First-principles data

| Compound | Symmetry | Theory | r2SCAN+SOC band gap [eV] | experiment |
|---|---|---|---|---|
| Hg₂Br₃F | C2/m | r2SCAN + spin-orbit coupling | 2.46 | - |
| C10H9I3N2 | P-1 | r2SCAN + spin-orbit coupling | 1.44 | - |
| NaThON | R3̄m | r2SCAN + spin-orbit coupling | 1.68 | - |
| NaSrAs | Pnma | r2SCAN + spin-orbit coupling | 1.56 | - |
| C₁₈H₁₄ClNO₃ | P2₁ | r2SCAN + spin-orbit coupling | 3.56 | - |
| CsNaAl₂Cl₈ | R3̄ | r2SCAN + spin-orbit coupling | 6.31 | - |
| PdAl2Cl8 | P21/c | r2SCAN + spin-orbit coupling | 1.65 | - |
| NaCuGa₂Se₄ | I4̄ | r2SCAN + spin-orbit coupling | 0.98 | - |
| RbAg₂BiBr₆ | R3 | r2SCAN + spin-orbit coupling | 1.69 | - |
| CaAuScS3 | Cmcm | r2SCAN + spin-orbit coupling | 1.72 | - |
| C₁₃H₁₄Cl₂N₄OZn | P2/c | r2SCAN + spin-orbit coupling | 3.66 | - |
| barium tetragermanate | P321 | r2SCAN + spin-orbit coupling | 4.04 | - |
| Be2SiO4 | R-3 | r2SCAN + spin-orbit coupling | 6.70 | band gap = 8.5 eV (single crystal, 300 K, estimate from VUV reflection and luminescence excitation spectra) |
| brownmillerite-type dicalcium aluminate | - | r2SCAN + spin-orbit coupling | 4.34 | - |
| RbCdAuS2 | Pcca | r2SCAN + spin-orbit coupling | 2.33 | RbCdAuS2 (orthorhombic): band gap = 2.81 eV |
| ordered Mg₀.₅Hg₀.₅Se | P2₁/m | r2SCAN + spin-orbit coupling | 0.98 | - |